First-principles data

Cd$_3$SSe$_2$ (space group Immm), (001)-oriented surface, 11.8 Å film / PET-MAD-S 1.6 (machine-learned potential) / surface energy 0.56 J m-2
rutile-type SiO$_2$ / PBEsol (remark: doubtful: it includes the strain energy of another functional's geometry) / formation enthalpy -2.76 eV atom⁻¹ [experiment: formation enthalpy = -874.4 kJ/mol (stishovite, 298 K)]
TaP (space group I41md) / PET-OMat-S (machine-learned potential) / G$_{VRH}$ 116.7 GPa / isotropic Young's modulus in the Voigt–Reuss–Hill (VRH) scheme 294.6 GPa / ν$_H$ 0.262 / speed of sound (longitudinal, polycrystalline) 5.722 km s⁻¹ / transverse acoustic velocity v$_T$ in polycrystalline form 3.251 km s⁻¹ / Debye temperature from elastic constants 427.6 K
HfTiMo$_2$Si$_4$ (space group C2/m) / r2SCAN / electronic density of states near the Fermi level (within about 0.2 eV) 0.228 states/eV per atom
Hg2SeS (space group P-4m2), neutral Se vacancy, 32-atom cell / PBE / theoretical max. energy gap near E$_F$ 0.547 eV / theoretical ε(lowest unoccupied) − ε(highest occupied) 0.547 eV
NiCu4, (001) film, about 11 Å thick ({311} on the underlying cubic axes), with Fe for the outermost Cu / WC / theoretical electronic band gap 0.00 eV
w-AlN, (10$\bar{1}$0)-oriented surface, 10.8 Å film / PBE+D3 / theoretical electronic band gap 2.77 eV [experiment: bulk AlN (wurtzite, P63mc): band gap = 6.2 eV (298 K)]
Co$_3$Zn$_2$O$_8$ (space group P6$_3$mc), copper substituting for zinc (4-fold site), 1 in 4 / r2SCAN / unit-cell parameter a 5.632 Å / length of lattice vector c 9.230 Å / average distance from the dopant site to its 4 nearest neighbors 1.910 Å / change in average atomic volume -0.506 %
RhCuAl$_4$ (space group I422), neutral aluminum-on-copper antisite defect, 24-atom cell, from the pure elements / PBE / ΔE$_f$ 0.45 eV
CaGaN (space group P4/nmm), (100)-oriented surface, 8.8 Å film / PBE (remark: doubtful: it includes the strain energy of another functional's geometry) / surface energy 1.13 J m-2
GeP (space group C2/m), sheet, 1 layer / PBE+D3(BJ) (remark: doubtful: the result may owe much to the strain of another method's geometry) / hole effective mass (harmonic mean over directions) 0.400 m0
ordered Sn$_{0.5}$Si$_{0.5}$O$_2$ (space group C222$_1$) / MACE-MPA-0 (machine-learned potential) / atomic volume 17.9 Å³/atom
LiMgOs2O6 (space group R32) / PBE / atomic volume 10.5 Å³/atom
Au (space group I4/mmm), (001)-oriented surface, 5.7 Å film / MACE-MPA-0 (machine-learned potential) / surface energy 1.04 J m-2 [experiment: Au (Fm-3m): mean surface energy = 1.4 J/m² (solid-vapor)]
Mg$_2$SnSiN$_4$ (space group P2$_1$) / HSE06@PBE / theoretical electronic band gap 3.59 eV
wurtzite MgTe (space group P6$_3$mc), (11$\bar{2}$0)-oriented surface, 20.5 Å film / HSE06@PBE / VBM depth below vacuum 6.34 eV
ZrMoN$_2$ (space group P$\bar{6}$m2) / MACE-MPA-0 (machine-learned potential) (remark: doubtful: it relaxed to a cell whose proportions differ from the given one's by over 8%) / elastic tensor component C$_{44}$ 116.2 GPa
ordered GaP$_{0.4}$As$_{0.6}$ (space group Imm2), (100)-oriented surface, 7.9 Å film / PBEsol / VBM depth below vacuum 5.10 eV
Hg2SeTe (space group R3m), (11-20) surface, 4.5 Å film / PET-MAD-S 1.6 (machine-learned potential) / surface energy 0.15 J m-2
β-TeO$_3$, nitrogen substituting for oxygen, 1 in 24 / PBE (remark: doubtful) / highest spin moment of any atom 0.606 Bohr magnetons
WMoS4 (space group Cm) / PET-OMat-S+D3(BJ) (machine-learned potential) / formation enthalpy -0.98 eV atom⁻¹
Co$_2$Ni$_2$Si$_7$Ge (space group Fmm2), neutral silicon-site vacancy (site 3 of 5), 24-atom cell, from the pure elements / SevenNet-0 (machine-learned potential) / ΔE$_f$ 0.92 eV
baddeleyite-type TiO$_2$, (001)-oriented surface, 10.0 Å film / r2SCAN / surface energy 0.96 J m-2 [experiment: TiO2 (rutile, P42/mnm): mean surface energy = 2.2 J/m² (calorimetry)]
tetragonal Zn$_2$TiO$_4$, antimony substituting for titanium, 1 in 4 / r2SCAN (remark: doubtful: two programs disagree under PBEsol) / ΔE$_{sub}$ 6.23 eV
PdAu (space group Pm$\bar{3}$m), (110)-oriented surface, 6.8 Å film / PBE / electron work function 5.31 eV
TiNb$_2$TaC$_4$ (space group P2/m), neutral tantalum-on-niobium antisite defect (site 2 of 2), 32-atom cell, from the pure elements / r2SCAN / ΔE$_f$ -0.14 eV
AlB2-type ThAl$_2$, (11$\bar{2}$0)-oriented surface, 6.6 Å film / PBEsol / theoretical electronic band gap 0.00 eV
TiSiC$_2$ (space group P3m1), bismuth substituting for silicon (site 4 of 4), 1 in 12 / LDA (remark: doubtful: it includes the strain energy of another functional's geometry) / ΔE$_{sub}$ 4.07 eV
SrPbTe$_2$ (space group R$\bar{3}$m), (11$\bar{2}$0)-oriented surface, 7.1 Å film / PBE / VBM depth below vacuum 4.08 eV
ordered AlSb$_{0.25}$As$_{0.75}$ (space group P$\bar{4}$3m) / PBE (remark: doubtful: the k-mesh, or the interpolation on it, may be too coarse) / mean high-frequency relative permittivity 10.66
GaAl2Sb3 (space group P3m1), (11-20) surface, 4.4 Å film / PBE / conduction band minimum below the vacuum level 3.73 eV
Zr$_2$InC MAX phase (space group P6$_3$/mmc) / PBEsol / unit-cell parameter a 3.331 Å / length of lattice vector c 14.93 Å / calculated density 7.159 g/cc / average nearest-neighbor distance 2.501 Å / shortest interatomic distance 2.283 Å [experiment: a = 3.349 Å (powder, X-ray diffraction), density = 7.1 g/cm³ (theoretical density from lattice parameters)]